DFT results

A neutral oxygen-site vacancy (next to 2 Nb) in TaNbO5 in Pm, monoclinic (supercell of 28 atoms) was studied in DFT (PBEsol) (remark: doubtful: the moment doesn't fit the electron count, so bands are partly filled on this k-mesh), where its calculated widest gap near the Fermi level equals 1.973 eV and its calculated gap between filled and empty levels equals 0.000 eV.
Mg2HfZrN4 in P2/m was studied in r²SCAN+SOC, where its calculated widest gap near the Fermi level equals 1.460 eV and its calculated gap between filled and empty levels equals 1.460 eV.
A neutral interstitial oxygen atom in LaZnF5 in C2/c, monoclinic (supercell of 28 atoms) was studied in N12-SX, where its calculated widest gap near the Fermi level equals 6.240 eV and its calculated gap between filled and empty levels equals 6.240 eV.
Within HSE06 hybrid DFT, zinc substituting for cadmium (site 3 of 3) in Cd7S4Se3 in R3, rhombohedral (sublattice concentration 1/14) is found to have a calculated widest gap near the Fermi level of 1.067 eV and a calculated gap between filled and empty levels of 1.067 eV.
A neutral tellurium-site vacancy (site 4 of 6) in Cd4Zn3SeTe6 in R3m, rhombohedral (supercell of 42 atoms) was studied in HSE06 hybrid DFT, where its calculated widest gap near the Fermi level equals 1.259 eV and its calculated gap between filled and empty levels equals 1.259 eV.
A neutral Xe interstitial in LaBi2O4I in P4/mmm (32-atom cell) was studied in M06-2X, where its calculated widest gap near the Fermi level equals 3.311 eV and its calculated gap between filled and empty levels equals 3.311 eV.
Experiment gives GeBi4Te7 (P-3m1) a band gap of 0.21 eV (powder, temperature dependence of resistivity in the intrinsic region). GeBi4Te7 in P-3m1, trigonal was studied in HSE06 hybrid DFT, where its calculated widest gap near the Fermi level equals 0.904 eV and its calculated gap between filled and empty levels equals 0.904 eV.
Pd substituting for Y in beta-Y2Si2O7 in C2/m (1 in 6) was studied in HSE06 hybrid DFT, where its calculated widest gap near the Fermi level equals 2.741 eV, its calculated gap between filled and empty levels equals 2.439 eV, its net spin moment of the cell equals 1 μB and its largest spin moment on one atom equals 0.650 μB.